V<sub>2</sub>Cr<sub>4</sub>Ga<sub>3</sub>N<sub>3</sub> [#63] was studied in r²SCAN, where its largest local moment equals 2.40 μ_B, its magnetisation μ<sub>0M</sub> equals 0.00 T, its magnitude of the spin polarization at the Fermi level equals 0.00 % and its lowest energy among non-FM spin configurations, referenced to FM equals -108 meV per magnetic atom. Within r2SCAN+U, Al<sub>2</sub>RuVO<sub>6</sub> [#155] (remark: the magnetic order is undecided) is found to have a largest local moment of 1.48 μ_B, a magnetisation μ<sub>0M</sub> of 0.13 T, a magnitude of the spin polarization at the Fermi level of 100 % and a lowest energy among non-FM spin configurations, referenced to FM of 0.0 meV per magnetic atom. Within r²SCAN, LiMnOs3 [C2/m] is found to have a largest local moment of 3.64 μ_B, a magnetisation μ<sub>0M</sub> of 0.00 T, a magnitude of the spin polarization at the Fermi level of 0.00 % and a lowest energy among non-FM spin configurations, referenced to FM of -163 meV per magnetic atom. NiFeAl2S5 [C2/m] was studied in r2SCAN+rVV10 (remark: the magnetic order is undecided), where its largest local moment equals 3.64 μ_B, its magnetisation μ<sub>0M</sub> equals 0.24 T, its magnitude of the spin polarization at the Fermi level equals 48 % and its lowest energy among non-FM spin configurations, referenced to FM equals -8.4 meV per magnetic atom. Experiment gives Co2TiAl (Fm-3m) an ordered moment of 0.35 μB (for Co) and a saturation moment per atom of 0.177 μB (L2_1). Heusler Co<sub>2</sub>TiAl [#225] was studied in GGA-PBEsol, where its largest local moment equals 0.57 μ_B, its magnetisation μ<sub>0M</sub> equals 0.24 T, its magnitude of the spin polarization at the Fermi level equals 69 % and its lowest energy among non-FM spin configurations, referenced to FM equals 9 meV per magnetic atom. LiCo<sub>4</sub>CuSi<sub>2</sub> [#123] was studied in r²SCAN (remark: the magnetic order is undecided), where its largest local moment equals 0.46 μ_B, its magnetisation μ<sub>0M</sub> equals 0.00 T, its magnitude of the spin polarization at the Fermi level equals 0.00 % and its lowest energy among non-FM spin configurations, referenced to FM equals -2 meV per magnetic atom. Within r²SCAN, Sr<sub>5</sub>La<sub>2</sub>Sc<sub>2</sub>Ti<sub>4</sub>V<sub>2</sub>Sb<sub>2</sub>O<sub>17</sub> [#139] is found to have a largest local moment of 1.71 μ_B, a magnetisation μ<sub>0M</sub> of 0.02 T, a magnitude of the spin polarization at the Fermi level of 17 % and a lowest energy among non-FM spin configurations, referenced to FM of -136 meV per magnetic atom. NbMoO<sub>4</sub> [#29] was studied in r2SCAN+U, where its largest local moment equals 1.57 μ_B, its magnetisation μ<sub>0M</sub> equals 0.00 T and its lowest energy among non-FM spin configurations, referenced to FM equals -60 meV per magnetic atom. NaMn6O8(PO4) [I41/acd] was studied in r2SCAN+U, where its largest local moment equals 3.44 μ_B, its magnetisation μ<sub>0M</sub> equals 1.33 T and its lowest energy among non-FM spin configurations, referenced to FM equals 25 meV per magnetic atom. Within r²SCAN, KBa<sub>5</sub>Hf<sub>4</sub>OsReO<sub>18</sub> [#10] is found to have a largest local moment of 1.29 μ_B, a magnetisation μ<sub>0M</sub> of 0.00 T and a lowest energy among non-FM spin configurations, referenced to FM of -95 meV per magnetic atom. Within r²SCAN, Mn<sub>2</sub>Au<sub>3</sub>Si [#11] is found to have a largest local moment of 4.14 μ_B, a magnetisation μ<sub>0M</sub> of 0.97 T, a magnitude of the spin polarization at the Fermi level of 1 % and a lowest energy among non-FM spin configurations, referenced to FM of 42 meV per magnetic atom. Fe<sub>2</sub>GaIrO<sub>6</sub> [#73] was studied in r2SCAN+U, where its largest local moment equals 3.92 μ_B, its magnetisation μ<sub>0M</sub> equals 0.00 T and its lowest energy among non-FM spin configurations, referenced to FM equals -77.8 meV per magnetic atom. CuSnOF<sub>7</sub> [#2] was studied in r2SCAN+rVV10, where its largest local moment equals 1.11 μ_B, its magnetisation μ<sub>0M</sub> equals 0.00 T, its magnitude of the spin polarization at the Fermi level equals 0.00 % and its lowest energy among non-FM spin configurations, referenced to FM equals -47 meV per magnetic atom. Li<sub>8</sub>Mn<sub>3</sub>Si<sub>4</sub>O<sub>15</sub> [#8] was studied in HSE (remark: the magnetic order is undecided), where its largest local moment equals 3.90 μ_B, its magnetisation μ<sub>0M</sub> equals 0.18 T and its lowest energy among non-FM spin configurations, referenced to FM equals -182 meV per magnetic atom. Within r²SCAN, Ca<sub>2</sub>Cu<sub>5</sub>N<sub>3</sub> [#1] (remark: the magnetic order is undecided) is found to have a largest local moment of 0.27 μ_B, a magnetisation μ<sub>0M</sub> of 0.01 T and a magnitude of the spin polarization at the Fermi level of 2 %. Mn<sub>4</sub>IrGa [#11] was studied in r²SCAN, where its largest local moment equals 3.68 μ_B, its magnetisation μ<sub>0M</sub> equals 0.00 T, its magnitude of the spin polarization at the Fermi level equals 0.00 % and its lowest energy among non-FM spin configurations, referenced to FM equals -229 meV per magnetic atom. Within r²SCAN, Na<sub>3</sub>Mn<sub>2</sub>P<sub>3</sub> [#4] is found to have a largest local moment of 3.76 μ_B and a magnetisation μ<sub>0M</sub> of 0.00 T. the calcium lutetium vanadium oxide CaLuV2O6 [P2_1] was studied in r2SCAN+U (remark: the magnetic order is undecided), where its largest local moment equals 1.39 μ_B, its magnetisation μ<sub>0M</sub> equals 0.32 T and its lowest energy among non-FM spin configurations, referenced to FM equals 1 meV per magnetic atom. Within r²SCAN, HfMnZn<sub>2</sub> [#4] is found to have a largest local moment of 3.93 μ_B, a magnetisation μ<sub>0M</sub> of 0.52 T, a magnitude of the spin polarization at the Fermi level of 37 % and a lowest energy among non-FM spin configurations, referenced to FM of 20 meV per magnetic atom. CsVF5 [Pnma] was studied in r2SCAN+U, where its largest local moment equals 0.76 μ_B, its magnetisation μ<sub>0M</sub> equals 0.00 T and its lowest energy among non-FM spin configurations, referenced to FM equals -9 meV per magnetic atom. Within r²SCAN, Ba3FeTiN4 [C2/c] is found to have a largest local moment of 2.48 μ_B, a magnetisation μ<sub>0M</sub> of 0.00 T and a lowest energy among non-FM spin configurations, referenced to FM of -416 meV per magnetic atom. Within r²SCAN, Mn<sub>3</sub>Al [#139] is found to have a largest local moment of 3.61 μ_B, a magnetisation μ<sub>0M</sub> of 0.44 T and a magnitude of the spin polarization at the Fermi level of 79 %. Within r²SCAN, AlMoO<sub>3</sub> [#148] is found to have a largest local moment of 0.97 μ_B, a magnetisation μ<sub>0M</sub> of 0.00 T and a lowest energy among non-FM spin configurations, referenced to FM of -61 meV per magnetic atom. Ga<sub>5</sub>RuO<sub>4</sub> [#2] was studied in r²SCAN, where its largest local moment equals 0.25 μ_B, its magnetisation μ<sub>0M</sub> equals 0.00 T, its magnitude of the spin polarization at the Fermi level equals 0.00 % and its lowest energy among non-FM spin configurations, referenced to FM equals -7 meV per magnetic atom. Ba<sub>2</sub>CuTe<sub>3</sub> [#115] was studied in r²SCAN (remark: the magnetic order is undecided), where its largest local moment equals 0.16 μ_B, its magnetisation μ<sub>0M</sub> equals 0.00 T, its magnitude of the spin polarization at the Fermi level equals 0.00 % and its lowest energy among non-FM spin configurations, referenced to FM equals -1 meV per magnetic atom. VMnIn<sub>2</sub> [#127] was studied in r²SCAN, where its largest local moment equals 4.10 μ_B, its magnetisation μ<sub>0M</sub> equals 0.00 T, its magnitude of the spin polarization at the Fermi level equals 0.00 % and its lowest energy among non-FM spin configurations, referenced to FM equals -200 meV per magnetic atom. FeV<sub>3</sub>S<sub>4</sub>Cl<sub>4</sub> [#9] was studied in r2SCAN+rVV10 (remark: the magnetic order is undecided), where its largest local moment equals 3.48 μ_B and its magnetisation μ<sub>0M</sub> equals 0.05 T. Within r²SCAN, CrRuSi<sub>2</sub> [#4] is found to have a largest local moment of 1.79 μ_B, a magnetisation μ<sub>0M</sub> of 0.00 T, a magnitude of the spin polarization at the Fermi level of 0.00 % and a lowest energy among non-FM spin configurations, referenced to FM of -5 meV per magnetic atom. Co<sub>2</sub>NiCu<sub>5</sub> [#166] was studied in r²SCAN (remark: the magnetic order is undecided), where its largest local moment equals 1.97 μ_B and its lowest energy among non-FM spin configurations, referenced to FM equals 0.0 meV per magnetic atom. LaYCo<sub>2</sub>C<sub>2</sub> [#115] was studied in r²SCAN, where its largest local moment equals 1.29 μ_B, its magnetisation μ<sub>0M</sub> equals 0.00 T, its magnitude of the spin polarization at the Fermi level equals 0.00 % and its lowest energy among non-FM spin configurations, referenced to FM equals -75 meV per magnetic atom. MnV<sub>5</sub>N<sub>3</sub> [#8] was studied in r²SCAN, where its largest local moment equals 2.68 μ_B, its magnetisation μ<sub>0M</sub> equals 0.00 T, its magnitude of the spin polarization at the Fermi level equals 0.00 % and its lowest energy among non-FM spin configurations, referenced to FM equals -28 meV per magnetic atom. GeNbO<sub>4</sub> [#109] was studied in r²SCAN, where its largest local moment equals 0.41 μ_B, its magnetisation μ<sub>0M</sub> equals 0.00 T and its lowest energy among non-FM spin configurations, referenced to FM equals -21 meV per magnetic atom.